Calculated properties

NaBrO3 [P2_13] by HSE06+D3 → lattice constant a 6.617 angstrom [measured: a = 6.709 Å (gamma-irradiated to 10.01 Mrad, X-ray symmetric focusing camera)]
ThCr2Si2-type BaPd2As2 [I4/mmm] by B3LYP → lattice constant a 4.601 angstrom, unit cell dimension c 10.591 angstrom [measured: a = 4.489, c = 10.322 Å (ThCr2Si2-type tetragonal, single crystal, 300 K, powder X-ray diffraction)]
rock salt PrAs by optB86b-vdW → lattice constant a 6.044 angstrom [measured: a = 6.01 Å (NaCl type, 298 K)]
laurite (RuS2) by MS2 → lattice constant a 5.633 angstrom [measured: a = 5.58 Å (pyrite)]
Bi2I4O13 [P212121] by r2SCAN → lattice constant a 5.758 angstrom, unit-cell parameter b 12.375 angstrom, unit cell dimension c 16.943 angstrom [measured: a = 5.683, b = 12.394, c = 16.849 Å (163 K, diffraction, on the paper's own axes)]
K3NaSn3Se8 [P4/nbm] by HSE06 → lattice constant a 8.289 angstrom, unit cell dimension c 13.801 angstrom
β-PbO2 by vdW-DF3-opt2 → lattice constant a 5.024 angstrom, unit cell dimension c 3.446 angstrom [measured: a = 4.957, c = 3.387 Å (diffraction)]
AlOCl [Pmmn] by PBE → lattice constant a 3.170 angstrom, unit-cell parameter b 3.663 angstrom, unit cell dimension c 8.909 angstrom [measured: a = 3.61, b = 3.62, c = 7.67 Å (diffraction, on the paper's own axes)]